Calculated properties

As2BaNiTi (I-4m2), (100) facet, film 8.0 angstroms in thickness / HSE06 hybrid DFT / maximum site-projected spin moment 0.825 μB
CrMnO8Sb2 (Cmmm) / r2SCAN meta-GGA (remark: not the ground state) / maximum site-projected spin moment 3.485 μB
CoLi2S4Sn (Pc) / DFT-LDA / maximum site-projected spin moment 2.306 μB
AlNbO4 (P2), phosphorus atom occupying an oxygen lattice site (P(O)) (site 4 of 6), 1-in-24 replacement / r2SCAN+D3(BJ)-ATM (remark: doubtful: differences from other cells or methods may come from unequal k-meshes, smearings or other settings) / maximum site-projected spin moment 0.473 μB
cubic perovskite BaNbO3 (Pm-3m), gadolinium atom occupying a barium lattice site (Gd(Ba)), 1-in-8 replacement / HSE03 / maximum site-projected spin moment 6.796 μB
La2MnNiO6 (P21/c) / DFT (PBEsol) / maximum site-projected spin moment 2.643 μB [experimental value: La2MnNiO6 (double perovskite): ordered moment 3 μB (ceramic, for Mn, neutron diffraction)]
CuGdO2 (P6_3/mmc) / r2SCAN meta-GGA / maximum site-projected spin moment 6.916 μB
K2PuCl6 (C2/m) / LDA+U / maximum site-projected spin moment 4.335 μB
Ruddlesden-Popper F7K3Ni2 / r2SCAN meta-GGA (remark: not the ground state) / maximum site-projected spin moment 1.772 μB
Ca2I6Mn (P-31m) / DFT-LDA / maximum site-projected spin moment 4.287 μB
NpS (Fm-3m) / HSE06 hybrid DFT / maximum site-projected spin moment 3.268 μB [experimental value: ordered moment 0.7 μB (for Np)]
CuK2N6O12Pb (Fmmm), neutral potassium vacancy defect (Vac(K)), calculated in a cell of 44 atoms / HSEsol (remark: doubtful: the run may have ended in a false, metastable or unconverged electronic or spin state) / maximum site-projected spin moment 0.696 μB
Ba4Bi3FeO12 (Im-3m) / optPBE-vdW / maximum site-projected spin moment 3.448 μB
ordered In1.5Al0.5Se3 (Cm), mercury atom occupying an indium lattice site (Hg(In)) (4-fold site), 1-in-12 replacement / r2SCAN+D3(BJ) / maximum site-projected spin moment 0.153 μB
orthorhombic CaTiO3 (Pnma), Mo substituting for Ti, 12.5% Mo / DFT (PBEsol) (remark: doubtful: differences from other cells or methods may come from unequal k-meshes, smearings or other settings) / maximum site-projected spin moment 0.205 μB
F5NiRb2 (P4/mmm) / DFT-LDA (remark: doubtful: the k-mesh, or the interpolation on it, may be too coarse) / maximum site-projected spin moment 0.103 μB
TiVO3 (R-3) / SCAN+rVV10 / maximum site-projected spin moment 2.258 μB
Al7O12Ti (P1) / r2SCAN meta-GGA / maximum site-projected spin moment 0.882 μB
CrLiSe2 (R-3m), (11-20) facet, film 14.6 angstroms in thickness / r2SCAN+rVV10 / maximum site-projected spin moment 3.103 μB
O3PbZr (Imma), gallium atom occupying a lead lattice site (Ga(Pb)), 1-in-8 replacement / LC-ωPBE (remark: doubtful: differences from other cells or methods may come from unequal k-meshes, smearings or other settings) / maximum site-projected spin moment 0.192 μB
trirutile O6Ta2V / r2SCAN+rVV10 (remark: not the ground state) / maximum site-projected spin moment 2.194 μB
orthorhombic LaO4Ta, palladium atom occupying a tantalum lattice site (Pd(Ta)), doped with 12.5% palladium / WC (remark: doubtful: the cells may be in different spin or electronic states, so their differences needn't come from the stated change) / maximum site-projected spin moment 0.548 μB
AlFeMgO4 (Imma) / DFT (PBEsol) / maximum site-projected spin moment 3.914 μB
MoBr4 (C2/m) / r2SCAN meta-GGA / maximum site-projected spin moment 0.827 μB
Br3FrMn (P6_3/mmc), (10-10) facet, film 19.8 angstroms in thickness / DFT (PBEsol) (remark: not the ground state) / maximum site-projected spin moment 4.460 μB
Cr2O8SrY (I-4m2) / HSE12s / maximum site-projected spin moment 0.851 μB
Cd4FeOTe4 (I-4) / HSE06 hybrid DFT / maximum site-projected spin moment 3.506 μB
M-type GdTaO4 (C2/c), (010) surface, 16.5 Å film / r2SCAN meta-GGA / maximum site-projected spin moment 6.930 μB
Hf2MoO6 (C2/m) / r2SCAN meta-GGA (remark: doubtful: the result may have an error that comes from the set-up or the analysis) / maximum site-projected spin moment 1.308 μB
Mg5O6V (C2/m), (010) facet, film 9.0 angstroms in thickness / LDA+U / maximum site-projected spin moment 2.307 μB
FeCr2Se4 (C2/m) / HSE12 / maximum site-projected spin moment 3.611 μB [experimental value: ordered moment 3.4 μB (monoclinic, for Fe, neutron diffraction)]
CrF6Sr (R-3m) / MS0 / maximum site-projected spin moment 1.992 μB